[PET-OMat-S (machine-learned potential)] La2O2Se (P-3m1), at 2 GPa: volume = 20.5 Å³/atom; vs observed: La2O2Se (P-3m1) at ambient pressure: volume 20.44 Å³/atom (diffraction)
[rVV10] trigonal AcHgO6I (P312): calculated smallest direct gap = 1.203 eV
[r2SCAN] Ga4AlAs5 (R3m): lowest optical phonon at the zone centre (negative if imaginary) = 46.32 cm⁻¹, mean lattice thermal conductivity at 300 K = 34.35 W/(m K), lattice thermal conductivity across the c axis at 300 K = 39.03 W/(m K), mean lattice thermal conductivity at 300 K with a single isotope of each element = 35.00 W/(m K)
[r2SCAN] tetragonal B2NP (P-4m2), under an applied pressure of 4 GPa: lowest optical phonon at the zone centre (negative if imaginary) = 427.5 cm⁻¹, mean lattice thermal conductivity at 300 K = 117.8 W/(m K), lattice thermal conductivity across the c axis at 300 K = 118.5 W/(m K), lattice thermal conductivity along the c axis at 300 K = 116.5 W/(m K), mean lattice thermal conductivity at 300 K with a single isotope of each element = 125.8 W/(m K)